[HSE06, on the structure from r2SCAN] GdAu3O6 [No. 15]: ε∞ (HSE06) = 5.72
[HSE06, on the structure from r2SCAN+rVV10] ScOBr [No. 62]: ε∞ (HSE06) = 3.45
[HSE06, on the structure from r2SCAN+rVV10] cristobalite-like GeSe2 [No. 122]: ε∞ (HSE06) = 6.54
[HSE06, on the structure from r2SCAN] CaNb2O6 [Pbcn]: ε∞ (HSE06) = 4.12
[HSE06, on the structure from r2SCAN] GaN [No. 223]: ε∞ (HSE06) = 4.33 [lab value: GaN (P63mc): electronic permittivity = 5.35]
[HSE06, on the structure from r2SCAN] La2ZrTiO4N2 [No. 7]: ε∞ (HSE06) = 5.96
[HSE06, on the structure from r2SCAN+rVV10] HfTaONSe2 [P21]: ε∞ (HSE06) = 9.32
[HSE06, on the structure from r2SCAN+rVV10] HgMoAsPSe2 [No. 156]: ε∞ (HSE06) = 14.30
[HSE06, on the structure from r2SCAN] KTa(BO3)2 [No. 148]: ε∞ (HSE06) = 3.02
[HSE06, on the structure from r2SCAN+rVV10] SrGe5(P2Se6)3 [Pc]: ε∞ (HSE06) = 7.53
[HSE06, on the structure from r2SCAN] Cs2Sc(HPO3)2Cl [No. 164]: ε∞ (HSE06) = 2.56
[HSE06, on the structure from r2SCAN] SiO2 [No. 71]: ε∞ (HSE06) = 1.70 [lab value: SiO2 (amorphous): electronic permittivity = 2.15 (high-frequency dielectric constant)]
[HSE06, on the structure from r2SCAN+rVV10] BaSn3S4 [No. 146]: ε∞ (HSE06) = 7.30
[HSE06, on the structure from r2SCAN] CaO2 [I4/mmm]: ε∞ (HSE06) = 3.02
[HSE06, on the structure from r2SCAN] CdZnGe2As4 [I-4]: ε∞ (HSE06) = 12.54
[HSE06, on the structure from r2SCAN+U] monoclinic CuO [C2/c]: ε∞ (HSE06) = 5.21 [lab value: electronic permittivity = 6.45 (polycrystal, ellipsometry)]
[HSE06, on the structure from r2SCAN] SrHg3B4O10 [No. 1]: ε∞ (HSE06) = 3.10
[HSE06, on the structure from r2SCAN+rVV10] CuCrSe2 [No. 160]: ε∞ (HSE06) = 10.77
[HSE06, on the structure from r2SCAN+rVV10] HfGe4S6 [P-1]: ε∞ (HSE06) = 8.79
[HSE06, on the structure from r2SCAN+rVV10] NaGa(CN2)2 [No. 62]: ε∞ (HSE06) = 3.01
[HSE06, on the structure from r2SCAN] LiBO2 [Pbcm]: ε∞ (HSE06) = 2.52
[HSE06, on the structure from r2SCAN] RaZnCl2F2 [No. 36]: ε∞ (HSE06) = 2.83
[HSE06, on the structure from r2SCAN] RbDyP2O7 [No. 14]: ε∞ (HSE06) = 2.39
[HSE06, on the structure from r2SCAN+rVV10] GeAs2Se3 [No. 92]: ε∞ (HSE06) = 7.84
[HSE06, on the structure from r2SCAN] Li2O2 [P-6m2]: ε∞ (HSE06) = 2.68
[HSE06, on the structure from r2SCAN+rVV10] 2H-MoTe2 [P63/mmc]: ε∞ (HSE06) = 14.86 [lab value: electronic permittivity = 20.3 (2H, in the basal plane, infrared reflectivity)]
[HSE06, on the structure from r2SCAN+rVV10] Bi2Ti2O7 [No. 46]: ε∞ (HSE06) = 5.86
[HSE06, on the structure from r2SCAN+rVV10] Sb2S5 [No. 40]: ε∞ (HSE06) = 6.31
[HSE06, on the structure from r2SCAN] Gd2Mo3O12 [No. 15]: ε∞ (HSE06) = 3.88
[HSE06, on the structure from r2SCAN] GdBiCr2O6 [No. 31]: ε∞ (HSE06) = 5.62
[HSE06, on the structure from r2SCAN] NaGa2(N3)N2 [No. 36]: ε∞ (HSE06) = 3.65
[HSE06, on the structure from r2SCAN] SrGd2O4 [No. 62]: ε∞ (HSE06) = 3.86